Simulation summary

We ran PBE+D3(BJ) on a two-dimensional structure of BrPW [R3m] (number of layers: 2) and found that its theoretical bandgap is 0.00 eV.
When C5Si3 [P-43m] is calculated with GFN1-xTB (tight binding), the theoretical bandgap is 1.98 eV.
When BiHf3SbW3 [R3] is calculated with AM05, the theoretical bandgap is 0.00 eV.
When a slab model of the (11-20) surface of LaLuO3 (thickness t ≈ 8 Å (ordered-cell indices)) is calculated with PBE0@PBE, the theoretical bandgap is 5.06 eV.
We ran PBE0 on Ba3HfO5 [I4/mcm] and found that its theoretical bandgap is 4.66 eV.
When cubic double perovskite Ba2NbO6Y is calculated with GGA-PBE, the theoretical bandgap is 3.03 eV. In the lab, it shows a band gap of 3.8 eV (powder, diffuse reflectance).
When a two-dimensional structure of 2H-S2Sn (1-layer-thick film) is calculated with r²SCAN, the theoretical bandgap is 1.88 eV. Experimentally, S2Sn (P-3m1) has a band gap of 2.27 eV (monolayer).
We ran r²SCAN on Al2Ru4TaTi [R-3m] and found that its theoretical bandgap is 0.00 eV.
We ran LDA on a slab model of the (110) surface of Hg2K (~9 Å thick) and found that its theoretical bandgap is 0.00 eV.
When ordered In0.5Al0.5Sb [P-4m2] is calculated with GGA-PBE, the theoretical bandgap is 0.29 eV.
When the (11-20) surface of wurtzite AlP [P63mc] (7.7 Å film) is calculated with HSE06@PBE, the theoretical bandgap is 2.62 eV. When bulk AlP (phase not stated) is measured, the band gap is 2.45 eV (approximate).
We ran LDA on a (001) film of Ta2NbGe4Si2 (about 13 Å thick (on the ordered crystal's own axes), with V for the outermost Ge) and found that its theoretical bandgap is 0.00 eV.